Simulation summary

| Compound | Space group | Theory | Volume [Å^3/atom] | measured |
|---|---|---|---|---|
| HfZrO4 | Pmmn | PET-OMAD-S (machine-learned potential) | 11.0 | - |
| fluorite-type CoSi2 | Fm-3m | MACE-MPA-0 (machine-learned potential) | 13.0 | volume = 12.87 Å³/atom (diffraction) |
| CoNiAs2 | Pnnm | PBE | 14.1 | - |
| anatase TiO2 | I41/amd | PBEsol | 11.3 | volume = 11.36 Å³/atom (diffraction) |
| IrAl3 | C2/m | SevenNet-l3i5 (machine-learned potential) | 14.9 | - |
| Ca3La3Pb2 | R-3m | SevenNet-l3i5 (machine-learned potential) | 33.3 | - |
| Hf3AlN | Cmcm | PBEsol | 16.3 | - |
| SnPtSe<sub>4</sub> (tin platinum selenide) | #10 | PBE+D3(BJ) | 22.5 | - |
| HfZrSi2O8 | I-4 | r2SCAN | 9.8 | - |
| cubic perovskite AlLaO<sub>3</sub> | - | MACE-MPA-0 (machine-learned potential) | 11.1 | volume = 11.11 Å³/atom (diffraction) |
| Sc<sub>3</sub>Ga<sub>2</sub>N<sub>5</sub> (scandium gallium nitride) | #12 | PBEsol | 10.6 | - |
| InGaS<sub>3</sub> (indium gallium sulfide) | #9 | PET-OMAD-S (machine-learned potential) | 23.8 | - |
| Au<sub>3</sub>CuSn<sub>4</sub> intermetallic | #12 | SevenNet-l3i5 (machine-learned potential) | 22.7 | - |
| TaV2C3 | Immm | PBE | 9.8 | - |
| CsRbAu2 | P4/mmm | r2SCAN | 37.0 | - |
| Ga<sub>2</sub>CO | #156 | PBE | 12.8 | - |
| Zn3GaBN4 | Cc | PET-OMAD-S+D3(BJ) (machine-learned potential) | 12.0 | - |
| chalcopyrite LiInTe2 | I-42d | PBE | 33.9 | - |
| CsCl-type AuMg | - | PW91 | 18.0 | volume = 17.48 Å³/atom (diffraction) |
| Ba2F2ClI | P4mm | PBEsol | 26.2 | - |
| CsRb5O2Br2 | I4/mmm | PBE | 35.7 | - |
| InAg<sub>2</sub>AuO<sub>2</sub> (indium silver gold oxide) | #11 | PBE | 20.1 | - |
| Ti<sub>3</sub>CN<sub>2</sub> | #15 | PBEsol | 9.5 | - |
| rock salt PbTe | #225 | LDA | 32.2 | volume = 33.90 Å³/atom (diffraction) |
| vacancy-ordered double perovskite PtRb<sub>2</sub>Cl<sub>6</sub> | - | RPBE | 30.7 | volume = 26.81 Å³/atom (diffraction) |
| In<sub>4</sub>ScAlAs<sub>6</sub> (indium scandium aluminum arsenide) | #156 | r2SCAN | 27.5 | - |
| PtPdGeSi | #6 | PBEsol | 15.4 | - |
| Co<sub>3</sub>Ti<sub>3</sub>Si<sub>2</sub>Ge | #174 | PET-OMat-S (machine-learned potential) | 13.2 | - |
| Co<sub>2</sub>Ni<sub>2</sub>Cu intermetallic | #166 | MACE-MPA-0 (machine-learned potential) | 11.1 | - |
| Cs2SnBrCl2I3 | Cm | PET-OMAD-S (machine-learned potential) | 38.5 | - |
| Ca<sub>2</sub>TiNbO<sub>6</sub> (calcium titanium niobium oxide) | #123 | MACE-MPA-0 (machine-learned potential) | 12.5 | - |
| Al<sub>3</sub>InAs<sub>2</sub>P<sub>2</sub> | #5 | PBE+D3(BJ) | 22.7 | - |